- Sb4O4BrF3 in Pc, monoclinic: r2SCAN+rVV10 volume 17.7 Å³ per atom
- NaAlO2 in Pbca: DFT-r2SCAN volume 12.0 Å³ per atom
- CaLa3Rh4O14 (calcium lanthanum rhodium oxide) in R-3m, rhombohedral: DFT-r2SCAN volume 12.7 Å³ per atom
- V3PtN in Pm-3m: DFT-r2SCAN volume 12.2 Å³ per atom
- calcium tellurite (CaTeO3) in Pnma, orthorhombic: DFT-r2SCAN volume 15.1 Å³ per atom [experimental value: CaTeO3 (P-1): volume 16.41 Å³/atom (200 K, diffraction)]
- TiCuSiTe in P4/nmm, tetragonal: DFT-r2SCAN volume 17.2 Å³ per atom
- Au2SnSb (gold tin antimonide) in P63/mmc, hexagonal: DFT-r2SCAN volume 23.2 Å³ per atom
- SrIrO3 in R-3: DFT-r2SCAN volume 13.9 Å³ per atom
- gallium oxyhydroxide (GaO(OH)) in R3m, rhombohedral: DFT-r2SCAN volume 8.8 Å³ per atom [experimental value: GaO(OH) (Pnma): volume 8.21 Å³/atom (303 K, diffraction)]
- BiIrTe6 (bismuth iridium telluride) in R-3, rhombohedral: DFT-r2SCAN volume 32.4 Å³ per atom
- BeSiSb2 in I-42d: r2SCAN+rVV10 volume 24.3 Å³ per atom
- BaSbO3 in Fm-3m, cubic: DFT-r2SCAN volume 15.3 Å³ per atom